Simulation summary

* LaVO3 (space group Pm-3m), on the lattice of NdVO3: LDA DOS within ~0.2 eV of E_F 0.507 states/eV per atom
* monoclinic niobium ditelluride, under 1.5 GPa pressure: PBE+D3(BJ) largest Te–ligand distance in the first coordination shell 2.875 Å, change in cell volume -2.667 %
* HfCu (space group R-3m): PW91 (remark: doubtful: it includes the strain energy of another functional's geometry) ΔE relative to Cm 267.7 meV atom⁻¹
* 21R-silicon carbide, +1.6% (10-10) biaxial strain, out-of-plane dimension fixed: GGA-PBEsol calculated bandgap 1.6 eV; vs experiment: unstrained SiC (21R, R3m): band gap 2.86 eV (exciton energy gap, at 4.2 or 6 K)
* MoReS4, atomically thin sheet, biaxial in-plane strain ε = +1.5%: GGA-PBEsol work function 4.5 eV
* SrTiO3 (space group Amm2), -2% biaxial strain in the (010) plane: rigid-ion Morse (force field) (remark: doubtful) mean atomic volume 12 Å³/atom; vs experiment: unstrained SrTiO3 (Pm-3m): volume 11.91 Å³/atom (diffraction)
* Cs2PbSnCl6 (space group P4/m, No. 83): PET-OMAD-S+D3(BJ) (machine-learned potential) mean atomic volume 32 Å³/atom
* LiFe6P4 (space group P-6m2, No. 187): LDA (remark: doubtful: it relaxed to a cell whose proportions differ from the given one's by over 8%) DOS within ~0.4 eV of E_F 1.006 states/eV per atom, largest on-site spin moment 0.000 μ_B
* ZnSnAsSb (space group R3m), -1% uniaxial strain along [1-100]: r²SCAN+SOC DOS within ~0.2 eV of E_F 0.028 states/eV per atom
* Na2NiCl4 (space group I4_1/amd, No. 141), under biaxial strain of +1.5% in the (001) plane: GGA-PBEsol (remark: doubtful: the average over energy may be far from the value at the Fermi level itself, and can even change the other way) DOS within ~0.4 eV of E_F 0.512 states/eV per atom
* Mn2PAs (space group P-6m2, No. 187): GGA-PBE mean atomic volume 14 Å³/atom
* Pb2Hg2SeTe3 (space group Cm), -1.2% uniaxial strain along [010]: GGA-PBE strain-induced change in total energy 0.526 meV atom⁻¹, axial stress under uniaxial loading (tensile positive) -0.383 GPa
* cubic Cs3AlF6 (space group Fm-3m): PBE0@PBE calculated minimum direct energy gap 9.605 eV
* Fe2Ni (space group Cmcm, No. 63): SevenNet-l3i5 (machine-learned potential) polycrystalline shear wave velocity 2.172 km/s, θ_D^el 323.8 K; vs experiment: Fe2Ni (alloy, Fm-3m): Debye temperature 372.7 K (from elastic constants, from ultrasonic elastic constants at 298 K)
* Sc2B3N5 (space group R3m): GGA-PBEsol D_calc 3.632 g/cm^3, mean distance to the closest neighbouring atom 1.679 Å, a-axis lattice constant 2.861 Å, c-axis lattice parameter 37.21 Å, average distance from the Sc site to its 4 nearest neighbors 1.991 Å
* SrInBi (space group P63/mmc): GGA-PBEsol formation energy per atom -0.5 eV/atom